First-principles data

Q: What does hybrid DFT (HSE06) give for SrTe (10-10) (P6_3/mmc) (15.9 Å thick)?
A: The computed band gap is 2.59 eV.
Experimentally, bulk SrTe (Fm-3m) has a smallest direct gap of 3.6 eV (optical spectroscopy).

Q: What does DFT-PBEsol give for Nb2In5 (P4/mbm)?
A: The computed band gap is 0.00 eV.

Task: estimate the HISS result for the (10-10) surface of BaMg2FeH8 (P-3m1) (7.8 Å film).
Answer: computed band gap 4.56 eV

Q: What does GW (G0W0 from r2SCAN) give for PtSe2Br2 (C2/m)?
A: The computed band gap is 1.64 eV.

Task: estimate the HSE12s result for SrMgZn2Ge2 (11-20) (P-3m1) (6.4 Å thick).
Answer: computed band gap 0.00 eV

Task: estimate the hybrid DFT (HSE06) result for Ca2SiTe3Se (Amm2).
Answer: computed band gap 0.00 eV

Task: estimate the BEEF-vdW result for Cu3Au-type NbIr3.
Answer: computed band gap 0.00 eV

Q: What does SCAN+rVV10 give for Mo3InS3 (0001) (P6_3/m) (4.4 Å thick)?
A: The computed band gap is 0.00 eV.

Q: What does hybrid DFT (HSE06) give for Y2AuSi2 (P4/mbm)?
A: The computed band gap is 0.00 eV.

Q: What does DFT (r2SCAN) give for TaV2Ir3Rh3Co3 (P-1)?
A: The computed band gap is 0.00 eV.

Task: estimate the HISS+SOC result for BaIrGe (100) (P4/nmm) (10.5 Å thick).
Answer: computed band gap 0.00 eV

Q: What does PBEsol+DMFT give for La4FeNiO8 (C2/m)?
A: The computed band gap is 0.54 eV.

Q: What does HSEsol give for Y2PdGe (P2_1/m)?
A: The computed band gap is 0.00 eV.

Task: estimate the SG4 result for ZrBi (001) (P4/nmm) (12.6 Å thick).
Answer: computed band gap 0.00 eV

Q: What does HISS give for MgPb2SSe2 (010) (Imm2) (8.8 Å thick)?
A: The computed band gap is 1.40 eV.

Q: What does HSE12s give for LuFe2Si2 (100) (I4/mmm) (5.8 Å thick)?
A: The computed band gap is 0.00 eV.

Q: What does HSE06+D3 give for a two-dimensional structure of BiInTe3 (P2_1/m) (1 monolayer)?
A: The computed band gap is 1.08 eV.

Q: What does rVV10 give for a two-dimensional structure of Ta2Se (P4/nmm) (1 monolayer)?
A: The computed band gap is 0.00 eV.
When bulk Ta2Se (P4/nmm) is measured, the band gap is 0 eV (a metal, no gap).

Q: What does DFT (r2SCAN) give for CoNi2 (Immm)?
A: The computed band gap is 0.00 eV.

Task: estimate the hybrid DFT (HSE06) result for VCr (Cmmm).
Answer: computed band gap 0.00 eV

Q: What does HISS give for ordered GaAs0.6Sb0.4 (100) (I-4m2) (4.1 Å thick)?
A: The computed band gap is 1.80 eV.
In experiments on GaAs0.6Sb0.4 (alloy, F-43m), the band gap is 0.95 eV (298 K, E0 transition; flash-evaporated films and bulk samples, optical measurement).

Task: estimate the HSE06+D3(BJ) result for a two-dimensional structure of BiSb2Te4 (R-3m) (1 monolayer).
Answer: computed band gap 0.00 eV

Task: estimate the DFT (LDA) result for Au5CuSn6 (10-10) (P-31m) (12.9 Å thick).
Answer: computed band gap 0.00 eV

Q: What does DD-r2SCANH give for ordered Sr0.25Ca0.75ZrO3 (Pm)?
A: The computed band gap is 6.38 eV.

Q: What does hybrid DFT (HSE06) give for Hf2Si (100) (I4/mcm) (6.5 Å thick)?
A: The computed band gap is 0.00 eV.

Q: What does hybrid DFT (HSE06) give for ZrNb5Ir2 (P-4m2)?
A: The computed band gap is 0.00 eV.

Q: What does hybrid DFT (HSE06) give for CuHg2BSe4 (C2)?
A: The computed band gap is 0.73 eV.

Task: estimate the hybrid DFT (HSE06) result for AuCu3Al2 (001) (I4_1/amd) (23.0 Å thick).
Answer: computed band gap 0.00 eV

Q: What does HISS give for Zr4InC2S (11-20) (P-6m2) (8.4 Å thick)?
A: The computed band gap is 0.00 eV.

Q: What does HISS give for ordered GaTe0.25Se0.25S0.5 (Pm)?
A: The computed band gap is 2.19 eV.

Task: estimate the hybrid DFT (HSE06) result for the (110) surface of CdSn4Se5 (I4/mmm) (11.8 Å film).
Answer: computed band gap 0.90 eV

Q: What does PBEsol+DMFT give for Ti2Sn (001) (I4/mmm) (4.5 Å thick)?
A: The computed band gap is 0.00 eV.